Q: What does PET-OMAD-S (machine-learned potential) give for the AuAl(010) surface in P2$_1$/m, no. 11 (t$_{film}$ = 8.7 Å)?
A: The surface energy γ is 1.24 J m-2.

Task: estimate the PBEsol result for the hexagonal CaLi$_2$(10$\bar{1}$0) surface (t$_{film}$ = 5.3 Å).
Answer: surface energy γ 0.54 J m-2

Task: estimate the r²SCAN result for Sc substituting for Zr in BeZrB in P-6m2 (1 in 8).
Answer: a-axis lattice constant 3.411 Å, lattice parameter c 3.505 Å, ⟨d⟩ from the doped site to its 12 NNs 2.651 Å and per-atom volume change ΔV/V$_0$ 0.164 %

Task: estimate the PBEsol result for bcc Fe in Im-3m.
Answer: electronic density of states near the Fermi level (within about 0.2 eV) 0.972 states/eV per atom, ⟨v$_F$⟩ 3.925 10⁵ m/s, spin polarisation in the vicinity of the Fermi level 46.61 % and highest spin moment of any atom 2.237 μ_B
Measurements on Fe (Im-3m) find an ordered moment of 2.22 μB (bcc, for Fe, polarised neutron diffraction).

Q: What does PBEsol give for the (010) facet of mohite (dicopper tin trisulfide) (t$_{film}$ = 11.4 Å)?
A: The avg. NN distance r$_{NN}$ is 2.276 Å, the extent of the slab's atomic coordinates along the surface normal is 9.863 Å and the shortest nearest-neighbor distance is 2.191 Å.

Task: estimate the PBEsol result for the pyrite-type palladium diselenide(100) surface (t$_{film}$ = 6.2 Å).
Answer: work function Φ 5.04 eV
Experimentally, PdSe2 (puckered pentagonal layered, Pbca) has a work function of 4.88 eV (film, 20 layers, Kelvin probe force microscopy).

Q: What does r²SCAN give for Hg$_2$PbSn in Cmmm, no. 65 (remark: doubtful: it includes the strain energy of another functional's geometry)?
A: The enthalpy of mixing ΔH$_{mix}$ from the C2/m end members Pb$_3$Sn and Hg$_3$Sn is 1.062 meV/atom.

Q: What does PET-MAD-S 1.6 (machine-learned potential) give for the SnSeS(110) surface in Imma, no. 74 (t$_{film}$ = 5.3 Å)?
A: The surface energy γ is 0.33 J m-2.

Q: What does PBEsol give for the WMo$_3$N$_4$(11$\bar{2}$0) surface in P$\bar{6}$m2, no. 187 (t$_{film}$ = 4.3 Å)?
A: The work function Φ is 4.16 eV.

Q: What does PBE give for WMo in Cmmm?
A: The cell volume per atom is 16.0 Å³ per atom.

Q: What does PET-OMat-S (machine-learned potential) give for GaAl$_3$B$_2$As$_4$P$_2$ in Cm, no. 8?
A: The VRH shear modulus G is 50.42 GPa, the Young's modulus (Voigt–Reuss–Hill average) is 126.4 GPa, the frequency of the highest optical mode at Γ in the computed cell is 628.1 1/cm, the enthalpy of mixing ΔH$_{mix}$ from the Cm end members GaAl$_3$B$_2$P$_6$ and GaAl$_3$B$_2$As$_6$ is 7.075 meV/atom, the Poisson's ratio ν$_H$ in the Hill approximation is 0.254 and the estimated Vickers hardness (empirical correlation) is 7.614 GPa.

Task: estimate the HSE06@PBE result for the InAlPAs(11$\bar{2}$0) surface in P3m1, no. 156 (t$_{film}$ = 4.1 Å).
Answer: computed lowest direct bandgap 2.696 eV